DFT results

MoTiN in I4̄m2, no. 119, biaxial ε_∥ = +1.6%, (001) plane by r²SCAN => electronic DOS in a window of about ±0.2 eV centered on the Fermi energy 0.521 states/eV per atom, elastic strain energy 7.875 meV/atom, average in-plane normal stress (+ tensile, − compressive) 6.513 GPa
ordered SnS₁.₇₅Se₀.₂₅ in R3m, no. 160 by PET-MAD-S 1.6 (machine-learned potential) (remark: without LO-TO splitting) => ω_max(Γ) 321 cm-1
Ga2PAs in P3m1, +3% biaxial strain in the (0001) plane by WC+SOC => theoretical energy band gap 0.32 eV; vs expt.: unstrained Ga2PAs (alloy, F-43m): band gap = 2.0 eV (300 K)
LiCo6P4 in P-6m2 by GGA-PBEsol => average volume per atom 10.8 Å³ per atom
TaK₂SbO₆ in P4/mmm, no. 123 by HSE06@PBE => theoretical E_g^dir 3.008 eV
ordered InP₀.₈As₀.₂ in I4̄m2, no. 119, biaxial ε_∥ = +1.5%, (001) plane by PET-MAD-S 1.6+D3(BJ) (machine-learned potential) => elastic strain energy 2.747 meV/atom, average in-plane normal stress (+ tensile, − compressive) 1.123 GPa
rhombohedral Ni3Se2 in R32, -0.5% biaxial strain in the (0001) plane by GGA-PBEsol (remark: without LO-TO splitting) => ω_max(Γ) 290 cm-1
MnNBr in P6̄m2, no. 187 by LDA (remark: not the ground state) => total magnetic moment per atom 1.26 μB per atom
ScHF in F4̄3m, no. 216 by GGA-PBE => bulk modulus 96 GPa
FeMn in P4/nmm, no. 129, biaxial ε_∥ = -1.5%, (001) plane by GGA-PBEsol => total magnetic moment per atom 1.46 μB per atom
NaY2ScS4 in C2/m, -3% uniaxial strain along [010] by GGA-PBE (remark: doubtful: the average over energy may be far from the value at the Fermi level itself, and can even change the other way) => electronic DOS in a window of about ±0.2 eV centered on the Fermi energy 0.358 states/eV per atom
PbZnS2 in R3m by optB88-vdW => average volume per atom 27.2 Å³ per atom
Si₈GeCSn₆ in Cm, no. 8, +0.8% [001] uniaxial strain by PET-OMat-S (machine-learned potential) => average volume per atom 24.3 Å³ per atom
ordered Hf₀.₈Zr₀.₂Se₂ in P3̄m1, no. 164, under biaxial strain of -2.4% in the (0001) plane, other dimensions fixed by SevenNet-l3i5+D3(BJ) (machine-learned potential) => elastic strain energy 11.82 meV/atom, average in-plane normal stress (+ tensile, − compressive) -3.360 GPa
Mn₂CsP₂ in I4/mmm, no. 139, biaxial ε_∥ = -1.5%, (110) plane by GGA-PBE => total magnetic moment per atom 0.73 μB per atom
Ti₄Hf₄Si₅ in Cmmm, no. 65, under biaxial strain of +3% in the (001) plane, other dimensions fixed by WC => theoretical energy band gap 0.00 eV